RuGa2 [Fm-3m]; r2SCAN+rVV10; formation energy: -0.1 eV per atom [experiment: RuGa2 (Fddd): formation enthalpy = -123 kJ/mol (give or take 0.017, by direct synthesis calorimetry)]
KCuPdSe5 [P21/m], neutral Cu vacancy; r2SCAN; change of the net moment by a vacancy: 0.00 μB
Cs2PtSb2 [#63]; r2SCAN+rVV10; bulk modulus: 19 GPa
CoSn(20-21) surface [#191], spin polarisation off; RPBE; work function: 4.4 eV
Co16ZnSi15(111) surface [#225]; r2SCAN; surface energy: 1.6 J/m²
Sr3Mn2O6 [#139]; r2SCAN; formation energy: -2.7 eV per atom
LiSmW2O8 [#2]; r2SCAN (on a learned potential's structures, which DFT didn't relax again where its forces were small, with any size correction from that potential's own relaxations); migration barrier for interstitial H along the easiest path: 0.623 eV
Bi2Ge2Se5 [P-3m1]; r2SCAN+rVV10; calculated band gap: 0.6 eV
Sc2TaC3 [#71]; r2SCAN; formation energy: -0.7 eV per atom
MnIrSi(201) surface [#62]; r2SCAN; surface energy: 2.0 J/m²
RbIn3O5 [#62]; HSE06; calculated band gap: 3.0 eV
Zn16Ti7SiO32 [C2/m], (11-1) surface; r2SCAN; surface energy: 1.2 J/m²